Calculated properties

compound	symmetry	functional	remark	energy of formation [eV/atom]	measured
MoW$_3$S$_4$Te$_4$	Pm, #6	DFT (LDA)	doubtful: it includes the strain energy of another functional's geometry	-0.6	-
Na$_6$B$_2$Se$_5$S	P1, #1	PET-OMat-S (machine-learned potential)	-	-0.8	-
orthorhombic PdS$_2$	-	r2SCAN+rVV10	-	-0.4	formation enthalpy -81 kJ/mol (298 K, thermochemical tables)
SnGeSe4	C2/m	PBE+D3(BJ)	-	-0.3	-